DFT results

We ran HSE06 on the cadmium indium tin oxide CdIn2SnO6 (space group R3) (+3% strain applied along the [1-100] axis) and found that its computed band gap is 2.47 eV.
We ran M06-SX on W2Se3Te (space group P3m1) (-1.5% (0001) biaxial strain) and found that its computed smallest direct gap is 1.862 eV.
We ran optB88-vdW on the copper vanadium sulfide Cu2VS4 (space group P-42m) (+2.4% (001) biaxial strain, out-of-plane dimension fixed) (remark: without LO-TO splitting) and found that its top optical phonon is 448 cm-1.
When MgCd2S3 (space group P3m1) (-2% biaxial strain in the (0001) plane) is calculated with MACE-MPA-0 (machine-learned potential), the energy relative to the unstrained cell is 5.735 meV/atom and the mean in-plane stress, positive in tension is -1.850 GPa.
We ran r2SCAN+D3(BJ) on AsOF (space group Pna21) (remark: without LO-TO splitting) and found that its top optical phonon is 804 cm-1.
When černýite (Cu2CdSnS4) (+1.2% strain applied along the [001] axis) is calculated with PBE0, the volume is 21.5 Å³/atom.
We ran HSE06 on the tantalum vanadium nitride Ta2VN3 (space group P-62c) and found that its bulk modulus is 322 GPa.
When Au is calculated with WC, the volume is 17.1 Å³/atom. In the lab, Au (Fm-3m) shows a volume of 16.88 Å³/atom (293 K, diffraction).
We ran r2SCAN+D3(BJ)+SOC on the potassium zinc aluminum sulfide KZn2AlS4 (space group I-42m) and found that its energy of formation is -1.15 eV/atom.
When the cesium silver rhodium fluoride Cs2AgRhF6 (space group Fm-3m) is calculated with PBEsol, the bulk modulus is 52 GPa.
When Ga4As3Sb (space group I-42m) is calculated with PET-OMat-S (machine-learned potential), the volume is 25.3 Å³/atom.
When Hf2ZnCd intermetallic (space group P4/mmm) is calculated with MGGAC, the mean Fermi velocity is 3.825 10⁵ m/s.
When RbCsMgBr2Cl2 (space group I4mm) is calculated with r2SCAN+D3(BJ) (remark: doubtful: it includes the strain energy of another functional's geometry), the energy of formation is -2.23 eV/atom.
We ran r2SCAN+D3(BJ) on CaBiSbF8 (space group Cm) and found that its energy of formation is -2.99 eV/atom.
When the zinc selenide ZnSe is calculated with rev-vdW-DF2, the volume is 23.5 Å³/atom. In experiments on it, the volume is 22.76 Å³/atom (diffraction).
When the silver copper antimonide AgCuSb (space group F-43m) (-1.5% (001) biaxial strain) is calculated with PET-OMAD-S (machine-learned potential), the energy relative to the unstrained cell is 2.068 meV/atom and the mean in-plane stress, positive in tension is -1.180 GPa.
We ran PET-OMat-S (machine-learned potential) on GaBP2 (space group P3m1) and found that its lowest optical phonon at the zone centre (negative if imaginary) is 65.35 cm⁻¹.
When the magnesium tin telluride MgSnTe2 (space group P3m1) is calculated with PBEsol (remark: doubtful), the mean electron mass is 0.28 m_e.
When InGa2AlAs4 (space group P-42m) is calculated with PET-MAD-S 1.6 (machine-learned potential), the energy of formation is -0.45 eV/atom.
We ran SevenNet-0 (machine-learned potential) on CdGeSe2 (space group P4/mmm) and found that its lowest optical phonon at the zone centre (negative if imaginary) is -130.5 cm⁻¹.
We ran AFQMC on the calcium oxide CaO2 (space group Cmcm) and found that its cohesive energy is 4.526 eV/atom.
We ran HSE12 on MgHg3S4 (space group P-43m) and found that its mean electron mass is 0.14 m_e.
We ran PBEsol on the tungsten aluminum sulfide WAlS4 (space group Cmmm) and found that its lattice constant a is 7.893 Å, its lattice constant b is 8.334 Å, its lattice constant c is 3.391 Å, its density is 5.048 g/cm³, its mean distance to the nearest neighbour is 2.345 Å and its shortest distance from S to its first shell of neighbours is 2.310 Å.
When Mn2OSe (space group I-42d) (on the lattice of Cd2OSe) is calculated with r2SCAN, the lowest optical phonon at the zone centre (negative if imaginary) is 87.83 cm⁻¹.